Task: estimate the hybrid DFT (HSE06) result for orthorhombic Bi2MoO5Br2 in Amm2, orthorhombic.
Answer: calculated bandgap energy 2.5 eV

Q: What does DFT (r2SCAN) give for orthorhombic LiAgS in Fddd, orthorhombic?
A: The volume per atom is 19 Å³/atom.

Task: estimate the r2SCAN+rVV10 result for Gd4Bi3 in I-43d.
Answer: ΔHf -1.0 eV per atom

Experiment gives AgCuS (room-temperature orthorhombic (beta), Cmc21) a band gap of 1.25 eV (powder, 300 K, diffuse reflectance).
Q: What does hybrid DFT (HSE06) give for orthorhombic AgCuS in Cmcm, orthorhombic?
A: The calculated direct band gap is 1.03 eV.

Task: estimate the DFT (r2SCAN) result for tetragonal Ti2Al5Si in I-4m2, tetragonal.
Answer: magnetic moment per atom 0.0 μB per atom

Q: What does DFT (r2SCAN) give for L12 VNi3 in Pm-3m?
A: The bulk modulus B0 is 224 GPa.

Task: estimate the DFT (r2SCAN) result for hexagonal TlSr2O3Br in P-6m2, hexagonal.
Answer: volume per atom 21 Å³/atom

Task: estimate the hybrid DFT (HSE06) result for K2LiGaAs2 in Ibam.
Answer: calculated direct band gap 1.86 eV

Task: estimate the r2SCAN+rVV10 result for orthorhombic Co2RhCl6 in Pnnm, orthorhombic.
Answer: calculated direct band gap 0.39 eV

Q: What does r2SCAN+rVV10 give for rhombohedral B4C in R-3m?
A: The volume per atom is 7 Å³/atom.

Q: What does DFT (PBE) give for orthorhombic La2NiCuZn2 in Pmc2_1, orthorhombic?
A: The density is 7.16 g cm⁻³, the atomisation energy per atom is 3.50 eV per atom and the density of states at the Fermi level is 0.59 per eV per atom.

Task: estimate the DFT (r2SCAN) result for cubic LuIn3 in Pm-3m, cubic.
Answer: ΔHf -0.4 eV per atom